Simulation summary

AIREBO (force field) gives diamond (carbon) (-0.75% equibiaxial strain in (111)) an average volume per atom of 6 Å³/atom. Measurements on unstrained C (Fd-3m) find a volume of 5.67 Å³/atom (293 K, diffraction).
PBEsol predicts that wurtzite silicon carbide (at 10 gigapascals) has an average volume per atom of 10 Å³/atom. Experimentally, SiC (P63mc) at ambient pressure has a volume of 10.34 Å³/atom (diffraction).
PBEsol gives a sheet of MoSSe (remark: without LO-TO splitting) a highest-frequency Γ mode without LO–TO splitting of 428 cm-1.
GW (G0W0@PBE) gives ZrO2 (space group P42/nmc) a calculated bandgap energy of 5.5 eV. When it is measured, the band gap is 5.8 eV (tetragonal).